| crystal | symmetry | case | functional | remark | atomic volume [A^3/atom] | lab value |
|---|---|---|---|---|---|---|
| Mg2C | Fm-3m | - | DFT (LDA) | - | 13 | - |
| cubic Ta2HfO7 | Pa-3, #205 | - | PET-OMAD-S+D3(BJ) (machine-learned potential) | - | 19 | - |
| rhombohedral Al3Sc | R-3m, #166 | - | DFT (r2SCAN) | - | 17 | - |
| tetragonal Sn2YN3 | I4/mmm, #139 | - | hybrid DFT (HSE06) | - | 14 | - |
| tetragonal Mg2SiGeSb4 | I-4, #82 | - | DFT (LDA) | - | 30 | - |
| rhombohedral Ca2AsPS6 | R3, #146 | (0001) plane strained biaxially by +1% | DFT (LDA) | - | 23 | - |
| tetragonal Li2RbKS2 | P4mm, #99 | - | DFT-PBEsol | - | 22 | - |
| half-Heusler CoTiSb | - | uniaxial strain ε = -3% along [110] | rSCAN | - | 16 | - |
| antiperovskite InSc3N | - | uniaxial strain ε = -2.4% along [110] | HISS | - | 17 | unstrained InSc3N (Pm-3m): volume = 17.60 Å³/atom (diffraction) |
| layered hexagonal MoMgN2 | - | - | DFT (LDA) | - | 9 | volume = 9.68 Å³/atom (298 K, diffraction) |
| rhombohedral In5NP2As2 | R3m, #160 | - | GAM | - | 26 | - |
| cubic BeO | Pm-3n, #223 | under 10 GPa | PBEsol+D3(BJ) | - | 8 | BeO (P63mc) at ambient pressure: volume = 6.90 Å³/atom (diffraction) |
| monoclinic ZrSnNa2Se2S2 | P2/m, #10 | - | AM05 | - | 23 | - |
| orthorhombic Ag2Ir2Ca3BaN2 | Fmmm, #69 | - | r2SCAN-L | - | 21 | - |
| tetragonal Mo2V5 | I4/mmm, #139 | under 10 GPa | DFT-PBEsol | - | 13 | - |
| SnGeSi | Cm | - | PET-MAD-S 1.6 (machine-learned potential) | - | 26 | - |
| trigonal SnAl2Fe3 | P-3m1, #164 | - | PET-OMat-S (machine-learned potential) | - | 13 | - |
| tetragonal Cr2LaSi2C | P4/mmm, #123 | uniaxial strain ε = -1% along [001] | SevenNet-0 (machine-learned potential) | - | 15 | - |
| monoclinic TiZrN2 | C2/m, #12 | - | r2SCAN-L | - | 11 | - |
| RbLiCl2 | Cmcm | - | BEEF-vdW | - | 28 | - |
| tetragonal GaInNa2Se4 | I-4, #82 | under 0.5 GPa | PBE0-1/3 | - | 28 | - |
| monoclinic Al3InP2As2 | Cm, #8 | - | MACE-MPA-0 (machine-learned potential) | - | 23 | - |
| Au3SnBi2 | Fmmm | - | DFT (r2SCAN) | - | 25 | - |
| orthorhombic MoNbB2 | Pmc21, #26 | - | DFT (r2SCAN) | - | 11 | - |
| tetragonal Au3Mn2Mg | P4/mmm, #123 | - | SevenNet-l3i5 (machine-learned potential) | not the ground state; doubtful: it relaxed to a cell whose proportions differ from the given one's by over 8% | 17 | - |
| orthorhombic HfGeO4 | Cmmm, #65 | under 20 GPa | DFT-PBEsol | - | 10 | HfGeO4 (I41/a) at ambient pressure: volume = 10.34 Å³/atom (diffraction) |
| AgBi2PO6 | P2/m | - | PBEsol+D3(BJ) | - | 14 | - |
| tetragonal GaHfSe | P4/nmm, #129 | - | optB86b-vdW | - | 19 | - |
| trigonal AlGa2InSb4 | P3m1, #156 | - | DFT (LDA) | - | 29 | - |
| NbMo3Ru4 | P-6m2 | - | MACE-MPA-0 (machine-learned potential) | - | 15 | - |
| V2MoCr | F-43m | - | HSE12s | - | 13 | - |
| monoclinic Ir5Mn | P2/m, #10 | - | DFT (r2SCAN) | - | 14 | - |